Simulation summary

| formula | symmetry | case | measured | method | remark | result |
|---|---|---|---|---|---|---|
| rocksalt NiO | - | Cr(Ni) center, 1 in 16 | - | GGA-PBE | not the ground state | unit-cell parameter a 4.224 angstrom; mean distance between the dopant and its 6 nearest neighbours 2.038 angstrom; relative change in mean atomic volume 0.774 % |
| InAlO3 | R3c, rhombohedral | Ge(Al) center, 1 in 8 | - | r2SCAN+SOC | - | substitutional energy 5.73 eV |
| VMn2Al | Fm-3m, cubic | Ni(Al) center, 12.5% Ni | - | GGA-PBEsol | doubtful | DOS within ~0.4 eV of EF 0.743 states/eV per atom; near-EF spin polarization -59.90 %; total spin magnetic moment of the cell 18.25 μ_B; maximum local spin moment 1.611 μ_B |
| α-Zr | P63/mmc | - | - | LDA | - | DOS within ~0.4 eV of EF 1.228 states/eV per atom |
| Ni6BSi2 | P-62m, hexagonal | - | - | GGA-PBEsol | - | DOS within ~0.4 eV of EF 0.457 states/eV per atom |
| GeSi5 | Imm2 | (100) surface, 7.8 Å film, hydrogen-capped | - | GGA-PBEsol | - | ionization energy 4.67 eV |
| HfZrS3Se | Pm | neutral Se-on-S antisite (site 1 of 3), 24-atom cell | - | PBE+D3(BJ) | - | average outward displacement of the defect's nearest neighbors 0.034 angstrom; maximum host-atom displacement Δr_max 0.042 angstrom |
| hcp Cu (0001) surface | P63/mmc, hexagonal | 12.3 Å film | - | optB88-vdW | - | DOS within ~0.2 eV of EF 0.338 states/eV per atom |
| MoAlB MAB phase | Cmcm | - | - | GGA-PBEsol | - | DOS within ~0.4 eV of EF 0.238 states/eV per atom |
| Nb2C (11-20) surface | P-3m1, trigonal | 6.3 Å film | - | SevenNet-l3i5 (machine-learned potential) | - | E_surf 2.63 J/m2 |
| Ga4Te2SeS | Cm, monoclinic | - | - | LDA | doubtful: it includes the strain energy of another functional's geometry | formation enthalpy -0.45 eV/atom |
| Sn2CGe | R3m, rhombohedral | - | - | r²SCAN | - | DOS within ~0.4 eV of EF 0.175 states/eV per atom |
| eta-Fe2C (001) surface | - | 5.6 Å film | - | GGA-PBEsol | - | mean nearest-neighbour distance 1.865 angstrom; distance between the top and bottom atomic planes of the slab 4.284 angstrom; smallest interatomic separation 1.832 angstrom |
| rocksalt NbC | Fm-3m, cubic | - | - | GGA-PBE | - | DOS within ~0.4 eV of EF 0.355 states/eV per atom |
| HfS2 | I-42d | Al substituting for Hf, 10% Al | - | SCAN | - | total spin magnetic moment of the cell 1 μ_B; maximum local spin moment 0.120 μ_B |
| nitratine (NaNO3) | - | neutral N(i) center, 30-atom cell, from the pure elements | - | RPBE | doubtful: it includes the strain energy of another functional's geometry | defect formation energy 2.44 eV |
| Cs3La2LuS6 | C2/m | - | - | PET-OMat-S (machine-learned potential) | - | transverse sound velocity vt of the polycrystalline aggregate 2.161 km/s; Debye temperature from elastic constants 226.7 K |
| Cd2HgTe3 | Pm | - | - | r²SCAN | - | formation enthalpy -0.44 eV/atom |
| Ta2AsPO10 | C2, monoclinic | - | - | r²SCAN | - | theoretical density 5.690 g/cm³; mean nearest-neighbour distance 1.697 angstrom; unit-cell parameter a 7.588 angstrom; cell length b 7.435 angstrom; lattice parameter c 7.469 angstrom; β (conventional cell) 119.6 ° |
| Zr3C2N | P6322, hexagonal | - | - | r²SCAN | doubtful: it includes the strain energy of another functional's geometry | formation enthalpy -1.21 eV/atom |
| MgGeO3 | C2/m, monoclinic | - | MgGeO3 (C2/c): volume = 10.88 Å³/atom (293 K, diffraction) | PET-OMAD-S (machine-learned potential) | - | atomic volume 10.9 A^3/atom |
| NaCl-type HfC (110) surface | - | 6.5 Å film | HfC (phase not stated): mean surface energy = 1.825 J/m² (1773 K, multiphase equilibrium) | LDA (VWN) | doubtful: it includes the strain energy of another functional's geometry | E_surf 3.97 J/m2 |
| Ge | Ia-3, cubic | Al(Ge) center, 1 in 32 | - | GGA-PBEsol | - | substitutional energy 0.06 eV |
| Fe2CoPd | P4/mmm | (110) surface, 5.7 Å film | - | GGA-PBE | - | E_vac − EF 4.48 eV |
| Ga4AlAs5 | Cm | (010) surface, 6.1 Å film | Al0.2Ga0.8As (alloy, F-43m): band gap = 1.76 eV (film, low temperature, -400 mV bias, photocurrent onset) | HSE06@PBE | doubtful: the k-points may have missed a band edge, or a crossing of bands | calculated minimum vertical band gap 1.360 eV |
| Hg2ZnTe3 (010) surface | Imm2, orthorhombic | 13.8 Å film | - | HSEsol | - | calculated minimum vertical band gap 1.217 eV |
| AlPO4 | P21 | (001) surface, 4.5 Å film | - | PBE+D3(BJ) | - | ionization energy 8.46 eV |
| A-type Y2O3 | P-3m1 | neutral O vacancy (4-fold site), 30-atom cell | - | GGA-PBEsol | - | average outward displacement of the defect's nearest neighbors 0.007 angstrom; maximum host-atom displacement Δr_max 0.058 angstrom |
| Sr2HfZrO6 | I4/m | (100) surface, 5.7 Å film | - | PW91 | - | conduction band minimum below the vacuum level 0.92 eV |
| InGaAs2 (010) surface | Cm, monoclinic | 10.5 Å film | - | LDA | doubtful: it includes the strain energy of another functional's geometry | E_surf 0.67 J/m2 |
| Nb2CN | P4/mmm | (110) surface, 4.4 Å film | - | GGA-PBEsol | - | DOS within ~0.2 eV of EF 0.620 states/eV per atom |
| ScZn3 (0001) surface | P63/mmc, hexagonal | 8.6 Å film | - | GGA-PBEsol | - | DOS within ~0.2 eV of EF 0.413 states/eV per atom |